GGA-PBEsol predicts that PdNiSb4 (space group P4/mmm) has an atomic volume of 22.2 Å3/atom.
rev-vdW-DF2 predicts that HfTa2Pt2S10 (space group C2/m) (4.5 GPa) has an atomic volume of 18.2 Å3/atom.
PBE0 gives BeSe2 (space group Pnnm) (6 GPa) an atomic volume of 16.3 Å3/atom.
SevenNet-0+D3(BJ) (machine-learned potential) gives La3CuO6 (space group P2/m) an atomic volume of 14.7 Å3/atom.
r2SCAN meta-GGA predicts that cubic Laves phase LaAl2 (space group Fd-3m) has an atomic volume of 22.3 Å3/atom.
OFR2 gives 1T-PtTe2 an atomic volume of 24.7 Å3/atom. As measured, it has a volume of 24.43 Å³/atom (diffraction).
GGA-PBEsol predicts that TaNbRu2Cu4 (space group Pmm2) has an atomic volume of 13.4 Å3/atom.
PET-OMAD-S (machine-learned potential) gives WHf4C5 (space group R3m) an atomic volume of 14.9 Å3/atom.
PBEsol+D3(BJ) predicts that Sn3S (space group Pmm2) has an atomic volume of 24.8 Å3/atom.
HSE06 hybrid DFT gives Fr9Bi2Sb (space group Immm) an atomic volume of 54.8 Å3/atom.
r2SCAN meta-GGA predicts that UCoGa (space group P-62m) (+0.8% isotropic strain within the (0001) plane) (remark: doubtful) has an atomic volume of 16.8 Å3/atom.
GGA-PBEsol predicts that HfZr6In (space group Amm2) (remark: doubtful: it relaxed to a cell whose proportions differ from the given one's by over 8%) has an atomic volume of 21.9 Å3/atom.
GGA-PBEsol gives MgNi5Sn (space group P4/mmm) an atomic volume of 13.2 Å3/atom.
PET-OMat-S (machine-learned potential) gives Mn5S6 (space group P-31c) (remark: not the ground state) an atomic volume of 15.6 Å3/atom.
GGA-PBEsol predicts that SnAl2C (space group R-3m) has an atomic volume of 16.0 Å3/atom.
r2SCAN meta-GGA gives HfZr3Si8 (space group Pm) an atomic volume of 16.6 Å3/atom.
WC predicts that LiAg2SbCl6 (space group R3) has an atomic volume of 22.9 Å3/atom.
GGA-PBEsol predicts that Ga2InNAs2 (space group P3m1) has an atomic volume of 20.3 Å3/atom.
r2SCAN meta-GGA predicts that CoSnO3 (space group R-3) (-1% uniaxial deformation along [0001]) has an atomic volume of 11.3 Å3/atom.
DFT-LDA predicts that RbMgAs (space group P4/nmm) has an atomic volume of 26.8 Å3/atom.
HSE06 hybrid DFT gives MgCd3S3Se (space group Pmmm) an atomic volume of 20.4 Å3/atom.
DFT-LDA predicts that Ga2NSb (space group P3m1) (at 5 GPa) has an atomic volume of 17.0 Å3/atom.
SCAN+rVV10 predicts that Al2B3N5 (space group I-4m2) has an atomic volume of 7.5 Å3/atom.
GGA-PBEsol predicts that NbAs (space group I4_1md) has an atomic volume of 17.1 Å3/atom. As measured, it has a volume of 17.39 Å³/atom (diffraction).